[PBE0] Pb₂HfTiO₆ [P4/mmm]: theoretical minimum direct band gap = 4.359 eV
[HSE06@PBE] beta-K₂Hg₃Ge₂S₈, +3% uniaxial strain along [100]: theoretical minimum direct band gap = 3.048 eV
[GW (G₀W₀@PBE)] tetragonal silicon disulfide [I4̄2d]: theoretical minimum direct band gap = 4.380 eV
[PBE] ZrSn₂Si₃O₁₂ [P1], on the lattice of ZrTi2Si3O12: theoretical minimum direct band gap = 3.158 eV
[GLLB-SC] HfSiC₂ [P6₃mc], at 7.5 GPa: theoretical minimum direct band gap = 2.039 eV
[TPSS] KTaS3 [R3m], at 6 GPa: theoretical minimum direct band gap = 1.439 eV
[vdW-DF-cx] SnGeO₄ [Pmn2₁]: theoretical minimum direct band gap = 0.336 eV
[HSE06@PBE] lonsdaleite silicon, +1% biaxial strain in the (10-10) plane, other dimensions held: theoretical minimum direct band gap = 1.575 eV [observed: unstrained Si (diamond, Fd-3m): smallest direct gap 3.4 eV (approximate)]
[HSE06] SnGeSi8 [R3m], +1.5% biaxial strain in the (0001) plane: theoretical minimum direct band gap = 0.856 eV
[revPBE] cubic titania [Fm3̄m]: theoretical minimum direct band gap = 1.871 eV [observed: TiO2 (anatase, I41/amd): smallest direct gap 3.98 eV (experiment quoted from earlier work)]
[LDA] ScInBi₂O₆ [R3], +2.25% shear strain between [0001] and [11-20]: theoretical minimum direct band gap = 3.145 eV
[HSE06] ilmenite-type magnesium metagermanate: theoretical minimum direct band gap = 6.301 eV [observed: MgGeO3 (Pbca): optical gap 5.68 eV (polycrystal, 295 K, diffuse reflectance)]
[HSE03] Ga₂AlN₃ [R3]: theoretical minimum direct band gap = 3.465 eV [observed: Ga2AlN3 (alloy, P63mc): band gap 4.09 eV (film, photoluminescence peak)]
[HSE06@PBE] cubic Ba₂BiTaO₆ [Fm3̄m], +1% uniaxial strain along [111]: theoretical minimum direct band gap = 3.730 eV [observed: Ba2BiTaO6 (R-3): band gap 3.2 eV (film, 40 nm, optical absorption)]
[HSE06@PBE] Mg2Zn3O5 [Imm2]: theoretical minimum direct band gap = 3.396 eV [observed: Zn0.6Mg0.4O (alloy, wurtzite, P63mc): optical gap 4.35 eV (film, 298 K, direct-gap plot, excitonic edge, barrier layer, optical transmittance)]
[PBEsol] PbCaTi2O6 [Pmm2]: theoretical minimum direct band gap = 2.585 eV